DFT results

| Formula | Space group | Case | Theory | Result | observed |
|---|---|---|---|---|---|
| Mo20B11Cl | P422 | no spin | DFT (r2SCAN) | E_form -0.23 eV atom⁻¹ | - |
| Ga12 Ir1 Y4 | Im-3m | - | DFT (r2SCAN) | V/N 18.4 Å³/atom | - |
| Ba1 Mg1 O8 Si2 Sr2 | P-3m1 | - | hybrid DFT (HSE06) | minimum vertical separation between the two lowest conduction bands near the CBM (HSE06, up to 5 eV) 0.61 eV | - |
| Nb1 O4 Ti1 | Cmmm | - | DFT (r2SCAN) | V/N 11.2 Å³/atom | - |
| CoRuO4 | Cmmm | - | DFT (r2SCAN) | V/N 9.5 Å³/atom | - |
| NaCeSe2 | R-3m | (10-17) surface | DFT (r2SCAN) | surface energy σ 0.44 J m-2 | - |
| rutile GeO2 | P42/mnm | - | r2SCAN+rVV10 | V/N 9.2 Å³/atom | volume = 9.26 Å³/atom (diffraction) |
| B1 O45 Sr15 Ta15 | C2/m | non-spin-polarized | DFT (r2SCAN) | crystal density 8.09 g/cm^3; cohesion energy 6.74 eV atom⁻¹; D(EF) 0.221 per eV per atom | - |